DFT results

GFN1-xTB (tight binding) run on SnSiGe2 (space group P31m), biaxially strained by +3% in the (0001) plane finished: energy difference ΔE with respect to the unstrained lattice = 15.56 meV/atom, average in-plane normal stress (+ tensile, − compressive) = 3.189 GPa
GFN1-xTB (tight binding) run on Ge3C (space group P-4m2), uniaxially strained by +1% along [100] finished: theoretical band-gap energy = 0.00 eV
r2SCAN run on KNa2Co2O4 (space group Fdd2) finished: maximum local spin moment = 2.810 Bohr magnetons
PBEsol run on spinel magnesium chromite (remark: not the ground state) finished: maximum local spin moment = 2.716 Bohr magnetons [lab value: ordered moment 2.63 μB (for Cr, 4.2 K)]
revPBE+D3(BJ) run on BiSbSe3, sheet finished: E_vac − E_VBM = 5.22 eV
PBEsol run on ZrVWC2 (space group R3m), biaxially strained by +2.4% in the (0001) plane finished: out-of-plane strain ε⊥ for the (0001) orientation = -1.627 %
PBE run on AlInO3 (space group R-3c) (remark: without LO-TO splitting) finished: maximum zone-center phonon frequency (no LO-TO splitting) = 678 cm^-1
MACE-MPA-0 (machine-learned potential) run on HgBa2FeO4 (space group P4/mmm) (remark: doubtful: it relaxed to a cell whose proportions differ from the given one's by over 8%) finished: volume per atom = 20.9 Å³ per atom
PBEsol run on InScO3 (space group Cm) finished: mass per unit volume = 5.488 g cm⁻³, mean nearest-neighbor separation = 2.056 Å, a-axis length = 12.03 Å, unit cell dimension b = 3.217 Å, cell length c = 6.791 Å, lattice parameter β (conventional cell) = 106.8 °
PBEsol run on CaZrB4C4 (space group P4/m) finished: electronic density of states near the Fermi level (within about 0.2 eV) = 0.104 states/eV per atom
PBEsol run on CoFe (space group Cmmm), biaxially strained by -2% in the (001) plane finished: volume per atom = 10.8 Å³ per atom [lab value: unstrained CoFe (Pm-3m): volume 11.66 Å³/atom (diffraction)]
PET-MAD-S 1.6 (machine-learned potential) run on YHfRu2 (space group P4/mmm) finished: formation energy per atom = -0.64 eV per atom
PET-MAD-S 1.6 (machine-learned potential) run on PbHgSeTe (space group R3m) finished: volume per atom = 29.1 Å³ per atom
PBE run on BaCu3Ga4 (space group P4/mmm), +1.5% biaxial strain in the (001) plane finished: volume per atom = 19.7 Å³ per atom
rSCAN run on CsNaPb2Br6 (space group P4/mmm) (remark: doubtful: it includes the strain energy of another functional's geometry) finished: formation energy per atom = -1.40 eV per atom
PBEsol run on calcium lanthanum sulfide (space group I-42d) finished: lowest zone-center optical phonon frequency (negative if imaginary) = 91.76 cm^-1, average high-frequency dielectric constant = 7.863, direction-averaged n(0) = 2.804, optical anisotropy Δn (ne − no) = 0.013 [lab value: CaLa2S4 (I-43d): refractive index 2.6 (single crystal, long-wavelength electronic limit n_inf, extrapolated)]
TPSS run on MnNiP (space group P-62m) finished: electronic density of states near the Fermi level (within about 0.2 eV) = 0.597 states/eV per atom, spin polarisation near the Fermi level = -56.83 %, maximum local spin moment = 2.409 Bohr magnetons
PBEsol run on YInF6 (space group P4/mmm) finished: low-frequency dielectric constant = 6.6
PBE run on NiAgCu4Al2 (space group R3m), uniaxially strained by +1.6% along [11-20] finished: electronic density of states near the Fermi level (within about 0.2 eV) = 0.312 states/eV per atom, energy difference ΔE with respect to the unstrained lattice = 0.775 meV/atom, uniaxial stress (tension positive) = 1.394 GPa
LDA run on Mn2ZrTiO6 (space group R3), biaxially strained by -0.75% in the (0001) plane finished: a-axis length = 5.141 Å, cell length c = 14.04 Å, mass per unit volume = 5.348 g cm⁻³, mean nearest-neighbor separation = 1.966 Å, minimum first-shell distance around Ti = 1.889 Å, longest Ti–neighbour distance in the first coordination sphere = 2.068 Å
rev-vdW-DF2 run on Pt4Se7Te (space group Cm) finished: electronic density of states near the Fermi level (within about 0.4 eV) = 0.315 states/eV per atom
vdW-DF-cx run on K2PdC2 (space group P-3m1), +2.4% uniaxial strain along [0001] finished: volume per atom = 24.2 Å³ per atom
PBE run on CoVO4 (space group Cmmm) (remark: doubtful: it includes the strain energy of another functional's geometry) finished: formation energy per atom = -1.68 eV per atom
PBEsol run on cubic Laves phase LuFe2, spin-restricted (remark: doubtful: it includes the strain energy of another functional's geometry) finished: relative energy vs. the run started from ferromagnetic order = 176.0 meV per Fe atom